## tetragonal TaSTe in I-4m2, neutral S vacancy defect, 24-atom supercell, elemental reference states
LDA results
remark: doubtful: it includes the strain energy of another functional's geometry
formation energy: 4.4 eV

## monoclinic ordered Sn0.25Ge0.75S in Pm
HSE06@PBE results
theoretical widest gap near the Fermi level: 1.405 eV
theoretical gap between filled and empty levels: 1.405 eV
experiment: Sn0.25Ge0.75S (Pnma): band gap 1.4 eV (nanostructure, diffuse reflectance)

## HfSeTe, substitutional P impurity at the Se site in a sheet, 12.5% P-doped, at an in-plane biaxial strain of +2.4%
PW91 results
theoretical gap between filled and empty levels: 0.000 eV

## Sc4AlN5 in C2/m, neutral Sc vacancy (site 1 of 2), 30-atom cell
LDA results
remark: doubtful
net spin moment of the cell: 0.036 μB
largest spin moment on one atom: 0.008 μB